Calculated properties

Calculations on EuCu₆HfSb₆F₄₂ [#148] with r2SCAN yield a theoretical density of 4.25 g/cm³, a ΔE vs. competing phases of 82 meV atom⁻¹ and a cohesive energy per atom of 3.94 eV per atom.
Calculations on Ni5InTe2 [I4/mmm] with r2SCAN yield a formation energy of -0.17 eV per atom.
With BEEF-vdW, on RPBE's structures, we obtain for the (10-10) facet of eta-MgZn₂ (slab: large) (remark: relaxed again to a volume 9% larger than its try's) an adsorption energy ΔE_Cl calculated with the BEEF-vdW functional of -2.00 eV, a BEEF-vdW-computed energy of adsorption for OH of -1.60 eV and a chlorine adsorption energy minus OH adsorption energy calculated with the BEEF-vdW functional of -0.40 eV.
With r2SCAN, we obtain for the (331) surface of Ta3Be2Si [Fd-3m] a surface formation energy of 2.57 J/m^2.
Calculations on ordered TiGe₀.₁₂₅Si₀.₈₇₅ [#6] with r2SCAN yield an average volume per atom of 14.9 A^3/atom.
Calculations on Zr2Fe3Pd [R-3m] with r2SCAN yield a theoretical density of 8.14 g/cm³, a ΔE vs. competing phases of 97 meV atom⁻¹, a cohesive energy per atom of 5.16 eV per atom and a N(E_F) of 0.54 per eV per atom.
With r2SCAN+rVV10, we obtain for Cu₂SiTe₂Se [#9] a formation energy of -0.14 eV per atom.
Calculations on Be2Ga2Al4O11 [C2/c] with HSE06 yield a bulk modulus calculated with the HSE06 hybrid functional of 196 GPa, a HSE06 shear modulus G of 123 GPa and a modulus of elasticity (HSE06) of 305 GPa.
Calculations on Tl₂CN₂ [#139] with r2SCAN+rVV10 yield a theoretical density of 7.45 g/cm³, a cohesive energy per atom of 4.16 eV per atom and a N(E_F) of 0.18 per eV per atom.
Calculations on SeO₂ [#135] with r2SCAN yield an average volume per atom of 15.2 A^3/atom. In experiments on it, the volume is 14.65 Å³/atom (173 K, diffraction).
With derived from a search for surface states (r2SCAN+rVV10), we obtain for MgIn₂Te₄ [#31] a semilocal E_g(surface)/E_g(bulk) of 91 %.
With HSE06, we obtain for K₂Hg₃S₄ [#60] a calculated lowest direct bandgap of 2.68 eV and a calculated band gap in the presence of spin-orbit coupling of 2.67 eV.
With HSE06, we obtain for CdGa₄S₇ [#5] a calculated lowest direct bandgap of 3.12 eV.
With r2SCAN, we obtain for Sr₂NF [#62] a bulk modulus K of 61 GPa.
Calculations on CuInTe2 [P212121] with r2SCAN+rVV10 yield a theoretical density of 6.08 g/cm³ and a cohesive energy per atom of 3.22 eV per atom. In experiments on CuInTe2 (I-42d), the cohesive energy is 2.78 eV per atom (mass spectrometry). In experiments on CuInTe2 (chalcopyrite, I-42d), the density is 6.1 g/cm³.
Calculations on TiSnWO7 [P21/c] with r2SCAN+rVV10 yield a theoretical density of 6.67 g/cm³, a ΔE vs. competing phases of 55 meV atom⁻¹ and a cohesive energy per atom of 6.15 eV per atom.